Calculated properties

Within DFT-LDA, tetragonal Ta-Nb-W-Mo compound TaNbWMo (P4mm) is found to have a density of states N(E) averaged over approximately E_F ± 0.4 eV of 0.735 states/eV per atom.

orthorhombic Ag3Sn (+1% biaxial strain parallel to (100)) was studied in r²SCAN, where its lattice constant a equals 4.767 Å, its unit-cell edge length b equals 6.105 Å, its length of lattice vector c equals 5.223 Å, its ρ_calc equals 9.664 g/cm³, its mean nearest-neighbor separation equals 2.945 Å and its shortest Sn nearest-neighbour distance equals 2.959 Å. As measured, Ag3Sn (Pmmn) has a = 2.99, c = 4.81 Å (on the paper's own axes). As measured, unstrained Ag3Sn (Pmmn) has a density of 9.83 g/cm³ (aged filings).

Within MACE-MPA-0 (machine-learned potential), orthorhombic palladium telluride (PdTe5) (Cmmm) is found to have an E_form of -0.15 eV/atom.

monoclinic KrF3 (P2_1/c) was studied in r2SCAN+D3(BJ), where its volume equals 16.2 A^3/atom.

Within MGGAC, tetragonal Os-Fe-Ga compound Os4FeGa5 (P4/mmm) is found to have a density of states N(E) averaged over approximately E_F ± 0.2 eV of 0.639 states/eV per atom, an electron spin polarization in an energy window around E_F of -18.86 % and a highest spin moment of any atom of 2.437 μ_B.

cubic Hf-Pd-Ni-Al compound HfPdNiAl (F-43m) was studied in HSE (remark: without LO-TO splitting), where its top zone-centre optical mode equals 254 cm^-1.

trigonal uranium bismuth oxide (UBi2O6) (P-3m1) (+0.5% biaxial strain parallel to (0001)) was studied in PET-MAD-S 1.6+D3(BJ) (machine-learned potential), where its volume equals 13.8 A^3/atom.

Within r²SCAN, orthorhombic Cu-Au-In-Bi compound Cu10Au2In3Bi (Pmmm) is found to have an E_form of 0.08 eV/atom.

Within sX-LDA, rhombohedral CaSiF6 (R-3) is found to have a calculated smallest valence-to-conduction band gap at the same k-point of 10.37 eV and an optical transition energy (median) of 19.98 eV.

Within PET-OMat-S (machine-learned potential), trigonal Co2SbO6 (P-31m) is found to have a lowest zone-center optical phonon frequency (negative if imaginary) of 180.5 cm^-1.

Within GGA-PBEsol, tetragonal cesium lithium chloride (CsLi2Cl3) (P-4m2) (remark: without LO-TO splitting) is found to have a top zone-centre optical mode of 389 cm^-1.

rhombohedral Pb7Se3Te4 (R-3m) (uniaxial strain ∥ [0001]: -0.8%) was studied in r²SCAN, where its strain-induced change in total energy equals 0.305 meV/atom and its uniaxial stress (tension positive) equals -0.350 GPa.

triclinic C14H16N2O6 (P-1) (at a pressure of 8 GPa) was studied in DD-r2SCANH, where its calculated smallest valence-to-conduction band gap at the same k-point equals 3.001 eV.

Within HSE06+D3(BJ), triclinic C6H12AgN2O8 (P-1) (+1.2% biaxial strain parallel to (001)) is found to have a density of states N(E) averaged over approximately E_F ± 0.4 eV of 0.096 states/eV per atom.

Within r²SCAN, MgNi4Zn3 (P4/mmm) (on the lattice of MgPd4Zn3) is found to have an elastic constant C33 of 72.65 GPa, an elastic constant C44 of 54.76 GPa, a Poisson's ratio ν_H in the Hill approximation of 0.226, a longitudinal acoustic velocity (polycrystalline average) of 3.958 km s⁻¹, a polycrystalline transverse sound velocity of 2.356 km s⁻¹ and a Debye temperature from elastic wave velocities of 320.0 K.

Within r2SCAN+rVV10, tetragonal silver cobalt tin sulfide (Ag2CoSnS4) (I-4) (-1% biaxial strain parallel to (001)) is found to have a calculated energy gap of 0.99 eV.

triclinic strontium calcium iridium oxide (SrCa5Ir2O12) (P1) was studied in SevenNet-l3i5 (machine-learned potential), where its E_form equals -2.12 eV/atom.

monoclinic copper platinum cobalt oxide (CuPtCo2O4) (P2/c) was studied in r²SCAN, where its lattice constant a equals 6.073 Å, its unit-cell edge length b equals 5.634 Å, its length of lattice vector c equals 4.880 Å, its ρ_calc equals 9.090 g/cm³, its mean nearest-neighbor separation equals 1.906 Å and its cell angle beta (conventional cell) equals 105.5 degrees.

monoclinic Sr-La-Sn compound SrLaSn4 (P2/m) was studied in BEEF-vdW (remark: doubtful: it relaxed to a cell whose proportions differ from the given one's by over 8%), where its volume equals 32.9 A^3/atom.

Within CHGNet 0.3.0+D3(BJ) (machine-learned potential), monoclinic C4H21NO6 (P2_1/m) is found to have a lowest zone-center optical phonon frequency (negative if imaginary) of 36.98 cm^-1.

Within SevenNet-l3i5 (machine-learned potential), monoclinic Ge4SSe2Te (P2/m) (at a pressure of 3 GPa) is found to have a volume of 22.1 A^3/atom.

hexagonal Ni-Co compound Ni3Co (P6_3/mmc) was studied in r²SCAN, where its density of states N(E) averaged over approximately E_F ± 0.2 eV equals 1.269 states/eV per atom, its electron spin polarization in an energy window around E_F equals -78.78 %, its highest spin moment of any atom equals 2.073 μ_B and its orbital magnetic moment μ_L of the most magnetic species equals 0.061 μ_B. Experiment gives Ni3Co (alloy, Fm-3m) an ordered moment of 1.9 μB (for Co, neutron diffuse scattering).

tetragonal iron iridium gallium silicide (Fe4Ir2GaSi) (P-4m2) was studied in PET-OMat-S (machine-learned potential), where its lowest zone-center optical phonon frequency (negative if imaginary) equals 88.81 cm^-1.

Within r²SCAN, tetragonal Pb2Mg2SSe3 (P4mm) (-1.5% biaxial strain parallel to (110)) is found to have a calculated smallest valence-to-conduction band gap at the same k-point of 1.354 eV.